First-principles data

MACE-MPA-0 (machine-learned potential) gives In3Al3P2Sb4 [P3m1] (at 0.5 GPa) a cell volume per atom of 29.2 Å³/atom.
PBEsol predicts that α′-CoFe has a magnetic moment per atom of 2.24 Bohr magnetons per atom. Measurements on it find a net moment of 2.42 μB/atom (at room temperature, by vibrating sample magnetometry, on an annealed powder).
PBE predicts that orthorhombic AsCrHo [Pnma] has an a-axis lattice constant of 6.952 angstrom, a lattice parameter b of 3.988 angstrom and a cell length c of 8.150 angstrom.
LDA (VWN) predicts that orthorhombic boron nitride [Fmm2] (remark: doubtful: it includes the strain energy of another functional's geometry) has a ΔE (vs. P-6m2 phase) of 2.12 meV per atom.
HSE06@PBE gives Sn2PbSiO8 [P2] a computed band gap E_g of 2.54 eV.
MACE-MPA-0 (machine-learned potential) gives tetragonal BaCaO6Ti2 [P4/mmm] (+1.5% axial strain in the [100] direction) a cell volume per atom of 12.5 Å³/atom.
PET-OMat-S (machine-learned potential) gives rhombohedral N5TiZr4 [R-3m] an isotropic shear modulus μ (Hill approximation) of 135.1 GPa, a VRH Young's modulus of 341.3 GPa, a second-order elastic constant C11 of 405.1 GPa, a second-order elastic constant C12 of 142.1 GPa, a second-order elastic constant C13 of 167.9 GPa and a second-order elastic constant C33 of 393.7 GPa.
PBEsol+D3 gives Al3B3N5P [P3m1] a conduction-band effective mass of 0.49 m₀.
PBE gives Hf2Au [I4/mmm] (remark: without LO-TO splitting) a highest-frequency Γ mode without LO–TO splitting of 162 cm^-1.
PBE gives tetragonal AuCuIn4 [I422] a minimum optical phonon frequency ω_min at the Γ point (imaginary modes negative) of 55.83 cm^-1.
r2SCAN predicts that monoclinic C4Si3Sn [Cm] has a mass density of 4.422 g/cm3, an average nearest-neighbor distance ⟨d_NN⟩ of 1.796 angstrom, an a-axis lattice constant of 9.563 angstrom, a lattice parameter b of 2.817 angstrom, a cell length c of 7.019 angstrom and a β (conventional cell) of 94.52 degrees.
LDA gives tetragonal Cd3S2SnTe2 [P4/mmm] (under 2 GPa) a computed band gap E_g of 0.00 eV.
SevenNet-l3i5 (machine-learned potential) predicts that TiIr2NiSi4 [Pm] (remark: doubtful: it relaxed to a cell whose proportions differ from the given one's by over 8%) has a cell volume per atom of 14.1 Å³/atom.
MACE-MPA-0 (machine-learned potential) gives AlTiNbO6 [P42nm] (+2% uniaxial strain along [110]) a cell volume per atom of 10.8 Å³/atom.
PBEsol predicts that PbCaZr2O6 [P4/mmm] has a conduction-band effective mass of 0.64 m₀.
PBE predicts that monoclinic LN [Cc] (under 12 GPa) (remark: doubtful: it includes the strain energy of another functional's geometry) has an enthalpy relative to the R-3c phase of -39.83 meV per atom.
SevenNet-l3i5 (machine-learned potential) predicts that cubic HfTaW4 [F-43m] has a minimum optical phonon frequency ω_min at the Γ point (imaginary modes negative) of 81.21 cm^-1.
r2SCAN+D4 predicts that a two-dimensional structure of indium monotelluride has an E_vac − E_VBM of 5.67 eV.
PET-OMat-S (machine-learned potential) gives orthorhombic Sn4Ta3Zr3 [Amm2] a minimum optical phonon frequency ω_min at the Γ point (imaginary modes negative) of 56.04 cm^-1.
CHGNet 0.3.0 (machine-learned potential) predicts that cubic CdMg3O4 [Pm-3m] (under 4.5 GPa) has a cell volume per atom of 10.7 Å³/atom.
rigid-ion Morse (force field) gives rutile-type zirconium dioxide (biaxial ε_∥ = -2.25%, (001) plane) a cell volume per atom of 12.4 Å³/atom. Measurements on unstrained ZrO2 (P21/c) find a volume of 11.72 Å³/atom (diffraction).
PET-OMAD-S (machine-learned potential) gives tetragonal AsPSb2 [P-4m2] a minimum optical phonon frequency ω_min at the Γ point (imaginary modes negative) of -53.77 cm^-1.
r2SCAN predicts that MgLaLuO4 [I4mm] (at 9 GPa) has a volume change of -5.062 %.
GFN1-xTB (tight binding) predicts that a sheet of NbSe2 (+2.4% biaxial strain in its plane) (remark: without LO-TO splitting) has a highest-frequency Γ mode without LO–TO splitting of 242 cm^-1.
LDA predicts that Ge2SiC [P3m1] (at 0.5 GPa) has a computed band gap E_g of 0.00 eV.
LDA predicts that Ge3Si [P-6m2] has a computed direct band gap of 0.231 eV.
MACE-MPA-0 (machine-learned potential) gives 4H-silicon carbide (biaxial ε_∥ = +2%, (11-20) plane) a ΔE vs. the undeformed cell of 13.34 meV per atom and a direction-averaged in-plane stress σ_ip (positive for tension) of 9.863 GPa.
PET-OMat-S (machine-learned potential) predicts that orthorhombic Pb4SeSnTe4 [Imm2] has a formation energy from the elements of -0.41 eV atom⁻¹.
MACE-MPA-0+D3(BJ) (machine-learned potential) gives rhombohedral Cd4Se4TeZn [R3m] a formation energy from the elements of -0.52 eV atom⁻¹.
PET-OMat-S (machine-learned potential) predicts that hexagonal AgFeNdSi3 [P-6m2] has a second-order elastic constant C44 of 43.62 GPa, a Hill-averaged Poisson ratio of 0.356, an aggregate compressional wave velocity V_P of 4.592 km s⁻¹, a v_t (polycrystal) of 2.174 km s⁻¹ and a Debye temperature from elastic wave velocities of 285.6 K.
PBE gives trigonal AlGa2P3 [P3m1] a harmonic mean of the directional hole effective masses of 0.254 m₀.
rVV10 predicts that orthorhombic Mo2ReTe8Ti [Pmm2] (+1.12% shear, axes [100] and [010]) has an average nearest-neighbor distance ⟨d_NN⟩ of 2.758 angstrom, a minimum distance from Re to its nearest neighbors of 2.737 angstrom and a longest Re bond length in the first coordination shell of 2.749 angstrom.